Computed values

| crystal | symmetry | lab value | functional | result |
|---|---|---|---|---|
| Cs2TlBiSb2 | Cm | - | r2SCAN+rVV10 | calculated smallest direct gap 0.69 eV |
| PbMo<sub>6</sub>Se<sub>8</sub> Chevrel phase | - | - | r2SCAN meta-GGA | total magnetic moment per atom 0.00 Bohr magnetons per atom |
| cubic Ba<sub>2</sub>OsO<sub>6</sub> | #225 | - | DFT (PBE) | calculated electronic band gap 1.13 eV |
| tetragonal OsOF<sub>3</sub> | #136 | - | r2SCAN+rVV10 | formation energy per atom -1.71 eV atom⁻¹ |
| hexagonal ZrIr<sub>3</sub>B<sub>4</sub> | #176 | - | r2SCAN meta-GGA | formation energy per atom -0.57 eV atom⁻¹ |
| monoclinic Rb<sub>3</sub>CuSnO<sub>5</sub> | #11 | - | r2SCAN+rVV10 | shear modulus of elasticity 19.5 GPa; Young's modulus 50.4 GPa |
| hexagonal CsNiCl<sub>3</sub> | #194 | volume 25.93 Å³/atom (100 K, diffraction) | r2SCAN+rVV10 | average volume per atom 25.7 Å³/atom |
| rhombohedral Th<sub>3</sub>SbO<sub>6</sub> | #160 | - | r2SCAN+rVV10 | average volume per atom 16.7 Å³/atom |